formula	symmetry	case	functional	result	observed
Cs$_2$AgNdCl$_6$	Fm$\bar{3}$m, cubic	(221) slab	r2SCAN+rVV10	surface energy γ 0.34 J/m2	-
Ba3PbSe4	Pm-3m	-	r2SCAN+rVV10	total magnetic moment per atom 0.00 μB/atom	-
Ta$_4$Ag$_3$Al$_4$C$_2$	Pm, monoclinic	-	r²SCAN	ρ$_{calc}$ 9.84 g/cm3; energy above the convex hull of competing phases 47 meV atom⁻¹; cohesive energy E$_c$ 5.76 eV/atom; density of states at the Fermi energy 0.29 per eV per atom	-
Lu$_2$IrO$_6$	P4$_2$/mnm, tetragonal	-	r²SCAN	total magnetic moment per atom 0.00 μB/atom	-
Al$_2$Ge$_2$O$_7$	P$\bar{1}$, triclinic	(010) slab	r²SCAN	valence band maximum below the vacuum level 7.74 eV	-
TiO2	Pbca	-	HSE	calculated bandgap energy 3.72 eV	TiO2 (anatase, I41/amd): band gap = 3.2 eV
BaSrO$_2$	R$\bar{3}$m, rhombohedral	-	r²SCAN	high-frequency dielectric constant ε$_∞$ (r2SCAN) 3.74	-
LaNi$_2$Sb$_2$	P4/nmm, tetragonal	neutral v$_\text{Ni}$ center	r²SCAN	vacancy-induced change in total magnetic moment 0.00 μB	-